First-principles data

orthorhombic Sc2GaBN4 in Imm2
functional: PBE
DOS near EF (about ±0.4 eV): 0.114 states/eV per atom

orthorhombic CoWP in Pnma, uniaxially strained by -0.5% along [010]
functional: PBEsol
DOS near EF (about ±0.4 eV): 0.623 states/eV per atom
energy difference ΔE with respect to the unstrained lattice: 0.277 meV per atom
longitudinal stress in uniaxial tension (+) or compression (−): -1.297 GPa

cubic Cu in Fm-3m
functional: PBEsol
DOS near EF (about ±0.4 eV): 0.311 states/eV per atom

trigonal TiMo3Se4Te4 in P3m1, (0001) plane strained biaxially by -2%
functional: PBE+rVV10L
DOS near EF (about ±0.4 eV): 0.342 states/eV per atom

monoclinic TiW2NbO8 in P2/m, under biaxial strain of +3% in the (010) plane, other dimensions fixed
functional: PBE
DOS near EF (about ±0.4 eV): 0.489 states/eV per atom

orthorhombic WMo2ReS8 in Pmm2, uniaxial strain ∥ [001]: +1.5%, transverse dimensions constant
functional: GFN1-xTB (tight binding)
remark: doubtful: the average over energy may be far from the value at the Fermi level itself, and can even change the other way
DOS near EF (about ±0.4 eV): 0.228 states/eV per atom

monoclinic Ti4Se5Te3 in Pm
functional: PBE+D3(BJ)
DOS near EF (about ±0.4 eV): 0.611 states/eV per atom

orthorhombic IrPtCu9Al in Imm2
functional: PW91
DOS near EF (about ±0.4 eV): 0.372 states/eV per atom

trigonal Sn6C5Ge in P3m1
functional: PBEsol
DOS near EF (about ±0.4 eV): 0.165 states/eV per atom

zeta-Fe2N-type W2C
functional: AM05
DOS near EF (about ±0.4 eV): 0.471 states/eV per atom

monoclinic Ti5Cr2N7 in C2/m, ordered, space group C2/m, 48% unlike pairs
functional: r2SCAN
DOS near EF (about ±0.4 eV): 0.377 states/eV per atom
spin polarization near EF: -15.15 %
largest atomic spin magnetic moment: 2.315 Bohr magnetons

trigonal Pt4Se5Te3 in P3m1
functional: r2SCAN
DOS near EF (about ±0.4 eV): 0.290 states/eV per atom

trigonal Bi2Se in P-3m1, (10-10) plane strained biaxially by +2%
functional: PBE
remark: doubtful
DOS near EF (about ±0.4 eV): 0.462 states/eV per atom
energy difference ΔE with respect to the unstrained lattice: 3.497 meV per atom

orthorhombic Al3Ga3N4As2 in Amm2
functional: PBE
DOS near EF (about ±0.4 eV): 0.221 states/eV per atom

MoReSn2S8 in P3m1
functional: PBE+D3(BJ)
DOS near EF (about ±0.4 eV): 0.223 states/eV per atom

ScNi6AsP3 in P-6m2, +2.4% uniaxial strain along [0001]
functional: PBE
DOS near EF (about ±0.4 eV): 0.563 states/eV per atom
energy difference ΔE with respect to the unstrained lattice: 3.661 meV per atom
longitudinal stress in uniaxial tension (+) or compression (−): 4.115 GPa

Hf5ZrN6 in P-6m2, -3% biaxial strain in the (0001) plane, other dimensions held
functional: LAK
DOS near EF (about ±0.4 eV): 0.240 states/eV per atom

orthorhombic NiFe in Fmmm
functional: LAK
DOS near EF (about ±0.4 eV): 0.678 states/eV per atom
spin polarization near EF: -64.52 %
largest atomic spin magnetic moment: 2.969 Bohr magnetons
measured: NiFe (alloy, Fm-3m): ordered moment 2.6 μB (for Fe, neutron diffuse scattering)

AlB5P6 in Amm2
functional: r2SCAN+D3(BJ)+SOC
DOS near EF (about ±0.4 eV): 0.050 states/eV per atom

hexagonal HfZr5N6 in P-6m2, shear strain of +2.25% between the [0001] and [1-100] directions
functional: PBEsol
DOS near EF (about ±0.4 eV): 0.260 states/eV per atom
energy difference ΔE with respect to the unstrained lattice: 2.252 meV per atom
stress in shear: 2.816 GPa

trigonal Bi4SeS in P-3m1
functional: LDA
DOS near EF (about ±0.4 eV): 0.421 states/eV per atom

tetragonal Fe2PtNi9 in P4/mmm
functional: PBEsol
DOS near EF (about ±0.4 eV): 1.071 states/eV per atom
spin polarization near EF: -50.88 %
largest atomic spin magnetic moment: 2.827 Bohr magnetons

Na4Pd3AuPb4 in C222
functional: PBE
DOS near EF (about ±0.4 eV): 0.359 states/eV per atom

trigonal Ti4Se3Te5 in P3m1
functional: LDA
DOS near EF (about ±0.4 eV): 0.644 states/eV per atom

trigonal Mo3Si5C8 in P3m1, under biaxial strain of +2% in the (10-10) plane, other dimensions fixed
functional: r2SCAN
DOS near EF (about ±0.4 eV): 0.386 states/eV per atom
energy difference ΔE with respect to the unstrained lattice: 14.65 meV per atom
mean biaxial stress (tension positive): 9.942 GPa

Fe7Sn4 in P-6m2
functional: PBEsol
DOS near EF (about ±0.4 eV): 0.924 states/eV per atom
spin polarization near EF: -50.15 %
largest atomic spin magnetic moment: 2.511 Bohr magnetons

cubic Ag3CdNiSe4 in P-43m, alternating spin-up and spin-down (001) planes
functional: PBE
DOS near EF (about ±0.4 eV): 0.745 states/eV per atom
largest atomic spin magnetic moment: 0.601 Bohr magnetons

monoclinic PdN6H12O4 in C2/m, (001) plane strained biaxially by +3.6%
functional: rev-vdW-DF2
DOS near EF (about ±0.4 eV): 0.234 states/eV per atom
energy difference ΔE with respect to the unstrained lattice: 1.376 meV per atom
mean biaxial stress (tension positive): 1.226 GPa

orthorhombic ThReB4 in Cmmm, (001) plane strained biaxially by -1%
functional: PBEsol
DOS near EF (about ±0.4 eV): 0.269 states/eV per atom
energy difference ΔE with respect to the unstrained lattice: 3.760 meV per atom
mean biaxial stress (tension positive): -5.634 GPa

trigonal ZrV5CN5 in P3m1
functional: r2SCAN
DOS near EF (about ±0.4 eV): 0.413 states/eV per atom

Ta2NbWCo12 in I4/mmm, +0.8% biaxial strain in the (001) plane
functional: PBEsol
DOS near EF (about ±0.4 eV): 0.990 states/eV per atom
energy difference ΔE with respect to the unstrained lattice: 2.010 meV per atom
mean biaxial stress (tension positive): 3.481 GPa

hexagonal Ti3ReS8 in P-6m2, external pressure of 0.5 GPa
functional: PBE
remark: doubtful
DOS near EF (about ±0.4 eV): 0.415 states/eV per atom